We ran PBEsol on WZ InP and found that its volume is 25.3 Å³/atom. When InP (F-43m) is measured, the volume is 25.27 Å³/atom (diffraction).
When Ga₂O₃ in Pbcn is calculated with PET-MAD-S 1.6 (machine-learned potential), the volume is 9.4 Å³/atom. In experiments on Ga2O3 (C2/m), the volume is 10.44 Å³/atom (273 K, diffraction).
When rocksalt CsF in Fm3̄m (-0.8% uniaxial strain along [001]) is calculated with PBEsol, the volume is 26.4 Å³/atom. In experiments on unstrained CsF (Fm-3m), the volume is 27.11 Å³/atom (diffraction).
When CsRbInGaO₄ in I4̄ is calculated with r2SCAN, the volume is 18.7 Å³/atom.
We ran r2SCAN on Ba3Mg2Zn in P4/mmm and found that its volume is 39.1 Å³/atom.
When Ta₂Co₃Ni in R3̄m is calculated with mBEEF, the volume is 12.1 Å³/atom.
When HgBe₂S₂Se in R3m is calculated with HSE06, the volume is 18.5 Å³/atom.
When Ga₂AlBSb₄ in P4̄2m is calculated with r2SCAN, the volume is 26.1 Å³/atom.
When AgF₃ in P6₃22 is calculated with r²SCAN+D3(BJ)+SOC, the volume is 13.5 Å³/atom.
When Ag2Zn in I4/mmm is calculated with r2SCAN, the volume is 16.1 Å³/atom.
When Ge3N2O3 in Cmcm is calculated with PBEsol+U (remark: doubtful: the pseudopotential, basis or grid may have caused an error), the volume is 10.9 Å³/atom.
When Ir₄Cu₃ in R3 is calculated with PBEsol, the volume is 13.1 Å³/atom.
We ran PBEsol on MgCdSe₂ in P1 and found that its volume is 26.4 Å³/atom.
When BaCaPd₄Zn₄ in Cmmm is calculated with r2SCAN, the volume is 20.0 Å³/atom.
We ran LDA on MoCu₂ in P6/mmm and found that its volume is 12.3 Å³/atom.
When BaSrAgGe in R3m is calculated with PBEsol, the volume is 37.3 Å³/atom.
When YMgZnAl in F4̄3m (at 1.5 GPa) is calculated with MACE-MPA-0 (machine-learned potential), the volume is 19.8 Å³/atom.
When Ti₂ZnN MAX phase is calculated with MACE-MPA-0 (machine-learned potential), the volume is 13.4 Å³/atom.
When Sr₂H₃Br in P3̄m1 is calculated with r2SCAN, the volume is 18.1 Å³/atom.
We ran r2SCAN on V₄NiGaC₂ in P6̄m2 and found that its volume is 11.3 Å³/atom.
When CaF₂ in Fm3̄m (+2% biaxial strain in the (110) plane) is calculated with PET-OMat-S (machine-learned potential), the volume is 14.3 Å³/atom. In experiments on unstrained CaF2 (Fm-3m), the volume is 13.58 Å³/atom (diffraction).
When Ca₂Al₂O₅ in Fmmm is calculated with SevenNet-l3i5 (machine-learned potential), the volume is 11.7 Å³/atom.
We ran SevenNet-0 (machine-learned potential) on Mg₆ZnGa in I4/mmm and found that its volume is 20.8 Å³/atom.
We ran PET-MAD-S 1.6 (machine-learned potential) on HfZrMo2Si2 in Cm and found that its volume is 16.5 Å³/atom.
We ran vdW-DF3-opt2 on TiMoNi in I4mm and found that its volume is 13.8 Å³/atom.
When Ga4BAs5 in R3m (-1% uniaxial strain along [11-20]) is calculated with PBE0, the volume is 20.9 Å³/atom.
We ran LDA on Zr₃Zn in I4/mmm and found that its volume is 19.1 Å³/atom.
When Ti₄W₅ in P3̄m1 is calculated with HSE06, the volume is 16.0 Å³/atom.
When Mg₃NbIr₄ in P4/mmm is calculated with LAK, the volume is 15.3 Å³/atom.
When SrBi2HfO6 in R3 is calculated with r2SCAN, the volume is 15.7 Å³/atom.
When TaNb₅ in Cmmm is calculated with HSE06, the volume is 17.9 Å³/atom.
When Zn3Cd in Pm-3m is calculated with PBEsol, the volume is 16.0 Å³/atom.